Simulation summary

Task: estimate the MACE-MPA-0 (machine-learned potential) result for BaNdPt4 (F-43m, cubic).
Answer: compression modulus 122 GPa

Task: estimate the rev-vdW-DF2 result for Au2InGa2 (P63/mmc) (+3% uniaxial strain along [0001]) (remark: doubtful).
Answer: energy relative to the unstrained structure 6.548 meV per atom

Task: estimate the PET-MAD-S 1.6 (machine-learned potential) result for SrTa2As2O11 (Cm, monoclinic) (remark: without LO-TO splitting).
Answer: top zone-centre optical mode 1010 cm⁻¹

Task: estimate the r2SCAN result for Mg2Al (C2/c, monoclinic).
Answer: minimum Al–neighbor distance d_min 2.997 Å

Task: estimate the PBEsol result for HfZrB4 (P6/mmm) (-2% biaxial strain in the (10-10) plane).
Answer: electronic DOS in a window of about ±0.2 eV centered on the Fermi energy 0.100 states/eV per atom, energy relative to the unstrained structure 16.66 meV per atom and average in-plane stress (tensile positive) -13.81 GPa

Q: What does r2SCAN+SOC give for Sr2RuPt3Si4 (P-4m2, tetragonal)?
A: The calculated band gap is 0.0 eV.

Q: What does MACE-MPA-0 (machine-learned potential) give for MnAl2TiO6 (R3, rhombohedral) (remark: not the ground state)?
A: The atomic volume is 10 A^3/atom.

Q: What does GAM give for CoNiAl2 (Fm-3m, cubic) (remark: doubtful)?
A: The ⟨vF⟩ is 4.333 10⁵ m/s.

Q: What does r2SCAN-L give for ScAgO2 (P63/mmc)?
A: The calculated smallest valence-to-conduction band gap at the same k-point is 2.770 eV.

Q: What does PBEsol give for ordered Mg0.75Cd0.25O (Cmmm, orthorhombic)?
A: The formation energy per atom is -2.3 eV/atom.

Task: estimate the HSE06 result for CO2 (P42/mnm, tetragonal) (at 1 GPa).
Answer: calculated band gap 8.5 eV

Task: estimate the r2SCAN result for AuCu3-type UPb3 (Pm-3m).
Answer: electronic DOS in a window of about ±0.4 eV centered on the Fermi energy 1.441 states/eV per atom and highest spin moment of any atom 2.812 μB
When it is measured, the ordered moment is 1.7 μB (polycrystal, for U, 4.2 K, powder neutron diffraction).

Task: estimate the PBEsol result for Ba6Zn2GaIn3 (Immm, orthorhombic).
Answer: formation energy per atom -0.3 eV/atom

Q: What does PET-MAD-S 1.6 (machine-learned potential) give for Zn4Sb2S (I4/mmm, tetragonal)?
A: The formation energy per atom is 0.1 eV/atom.

Q: What does PET-MAD-S 1.6 (machine-learned potential) give for B7P2AsSb4 (R3m, rhombohedral) (remark: without LO-TO splitting)?
A: The top zone-centre optical mode is 776 cm⁻¹.

Task: estimate the MN15-L result for CrRh3 (Pm-3m, cubic) (+3.6% strain applied along the [111] axis) (remark: doubtful).
Answer: electronic DOS in a window of about ±0.2 eV centered on the Fermi energy 1.095 states/eV per atom, ⟨vF⟩ 4.388 10⁵ m/s, spin polarization P close to the Fermi level 24.26 % and highest spin moment of any atom 3.562 μB

Q: What does rev-vdW-DF2 give for PdNiGe2 (P21/m, monoclinic) (-2.4% strain applied along the [001] axis)?
A: The atomic volume is 15 A^3/atom.

Task: estimate the LDA result for VFe (P4/mmm, tetragonal).
Answer: electronic DOS in a window of about ±0.2 eV centered on the Fermi energy 1.217 states/eV per atom, ⟨vF⟩ 3.482 10⁵ m/s, spin polarization P close to the Fermi level -18.04 % and highest spin moment of any atom 1.550 μB
Measurements on VFe (Pm-3m) find an ordered moment of 0.91 μB (for Fe, ordered alloy, average Fe moment).

Q: What does LDA give for Ir4Zn3Sn (I4/mmm, tetragonal)?
A: The c33 is 353.1 GPa, the c44 is 121.6 GPa, the νH is 0.325, the longitudinal wave speed cL in a polycrystal is 4.843 km s⁻¹, the polycrystalline shear wave velocity is 2.467 km s⁻¹ and the Debye temperature (elastic) is 342.4 K.

Q: What does HSE06 give for Ga4Al3P2As5 (Imm2, orthorhombic) (at 3 GPa)?
A: The calculated band gap is 2.0 eV.

Q: What does HSE06@PBE give for ordered GaTe0.25Se0.75 (P63mc, hexagonal) (+1% strain applied along the [1-100] axis)?
A: The calculated band gap is 1.0 eV.

Task: estimate the PET-OMat-S (machine-learned potential) result for Ru4O5 (Cmcm, orthorhombic) (remark: without LO-TO splitting).
Answer: top zone-centre optical mode 529 cm⁻¹

Task: estimate the r2SCAN result for ZrRhPdCo (Pmmm, orthorhombic).
Answer: electronic DOS in a window of about ±0.2 eV centered on the Fermi energy 0.415 states/eV per atom, ⟨vF⟩ 4.775 10⁵ m/s, spin polarization P close to the Fermi level -70.88 %, Voigt–Reuss–Hill shear modulus 84.42 GPa, Young's modulus E in the Hill approximation 219.4 GPa and highest spin moment of any atom 1.783 μB

Task: estimate the PET-OMat-S (machine-learned potential) result for Ga7P2As2Sb3 (R3m, rhombohedral).
Answer: atomic volume 26 A^3/atom